First-principles data

SrPbRu2O6 (Fm-3m) by PBEsol+U → DOS within ~0.2 eV of EF 0.523 states/eV per atom, spin polarisation in the vicinity of the Fermi level 14.56 %, largest on-site spin moment 1.176 μB
Mo4Ag (Fmmm), -1.5% uniaxial strain along [010] by GGA-PBE → longest center-to-vertex distance in the Mo coordination polyhedron 3.260 Å, average strain perpendicular to the loading direction 0.470 %
MnPS3 (C2/m, No. 12), (001) plane strained biaxially by -1.5% by rev-vdW-DF2 → longest center-to-vertex distance in the S coordination polyhedron 2.038 Å, out-of-plane strain ε⊥ for the (001) orientation 0.619 %
AsPF10 (P-1, No. 2) by PBE+D3(BJ) → volume 13.4 Å³ per atom
MoVSe4 (P-6m2, No. 187) by LDA → theoretical band gap Eg 0.00 eV
Al4PAs2Sb (Pm, No. 6) by GGA-PBE → density 3.501 g/cm3, nearest-neighbor distance averaged over all atoms 2.467 Å, length of lattice vector a 5.791 Å, unit-cell parameter b 4.098 Å, lattice constant c 8.206 Å, conventional unit cell angle β 90.03 deg
LaYLu2O6 (Pm, No. 6), uniaxially strained by +2% along [100] by r²SCAN (remark: doubtful: the result may have an error that comes from the set-up or the analysis) → longest center-to-vertex distance in the Lu coordination polyhedron 2.566 Å
MnFeCO4 (Pnma, No. 62) by PBE+U → largest on-site spin moment 4.620 μB
BaSrTi2O6 (Fm-3m, No. 225), external pressure of 20 GPa by r²SCAN → theoretical minimum direct band gap 2.422 eV; vs experiment: BaSrTi2O6 (alloy, Pm-3m): smallest direct gap = 3.96 eV (film, optical transmittance)
ilmenite-type CoMnO3, (0001) plane strained biaxially by +0.8% by GGA-PBEsol (remark: not the ground state) → length of lattice vector a 4.889 Å, lattice constant c 13.61 Å, density 5.726 g/cm3, nearest-neighbor distance averaged over all atoms 1.912 Å, min. Mn–1NN distance 1.896 Å, longest center-to-vertex distance in the Mn coordination polyhedron 1.933 Å; vs experiment: unstrained CoMnO3 (ilmenite, R-3): a = 4.933, c = 13.71 Å (298 K)
Mg2SnSe6S, sheet by HSE06 → theoretical minimum direct band gap 2.404 eV
BaSrRu2O6 (Amm2, No. 38), uniaxially strained by +2.4% along [100] by SevenNet-l3i5 (machine-learned potential) → strain energy 2.851 meV per atom, uniaxial tensile stress (negative in compression) 2.843 GPa
rhombohedral BiFeO3 by HSE06 → theoretical minimum direct band gap 3.365 eV, largest on-site spin moment 4.127 μB; vs experiment: ordered moment = 3.7 μB (perovskite, for Fe, neutron diffraction)
K2CuAs (Cmcm), -2.25% biaxial strain in the (001) plane by GGA-PBE → orientationally averaged effective hole mass (harmonic average) 1.590 mₑ, strain energy 3.998 meV per atom, mean in-plane stress (negative in compression) -0.966 GPa
SnSe, sheet, using the GeSe cell parameters by HSE03 → ionization potential 4.31 eV
Ba3SrSn2O8 (Amm2, No. 38) by GGA-PBE → theoretical band gap Eg 2.81 eV
PdNiSn2 (P21/m, No. 11) by r²SCAN (remark: doubtful: it includes the strain energy of another functional's geometry) → ΔEf -0.34 eV atom⁻¹
Ge2STe (R-3m, No. 166) by PET-OMAD-S (machine-learned potential) → shear modulus (VRH average) 41.50 GPa, Young's modulus (Voigt–Reuss–Hill average) 101.7 GPa, elastic stiffness constant C11 112.8 GPa, elastic stiffness constant C12 35.95 GPa, elastic stiffness constant C13 38.25 GPa, elastic stiffness constant C33 103.5 GPa
MnS (R-3m, No. 166), (0001)-plane biaxial strain: -3.6%, cell clamped out of plane by r²SCAN → largest on-site spin moment 4.178 μB; vs experiment: unstrained MnS (α, Fm-3m): ordered moment = 5 μB (for Mn, 4.2 K)
HgGeS2, sheet by GGA-PBEsol → theoretical minimum direct band gap 0.391 eV
Pb2ZrTiO6 (P4mm, No. 99) by GGA-PBEsol → lowest ω_opt(Γ) (< 0 if imaginary) 40.48 cm⁻¹, ε∞ (isotropic average) 6.542, n_avg (long-wavelength limit, mean over directions) 2.558, birefringence n∥ − n⊥ relative to the optic axis -0.081; vs experiment: PbZr0.5Ti0.5O3 (alloy, P4mm): refractive index = 2.54 (film, ellipsometry at 633 nm); PbZr0.5Ti0.5O3 (perovskite, P4mm): electronic permittivity = 5.64 (film, spectroscopic ellipsometry)
Ti2SeTe3 (P3m1, No. 156) by rev-vdW-DF2 → volume 26.0 Å³ per atom
Ni5Zn2Al3 (P4/mmm, No. 123) by LDA → theoretical band gap Eg 0.00 eV
In2PAs (P-4m2, No. 115) by r²SCAN → volume 27.1 Å³ per atom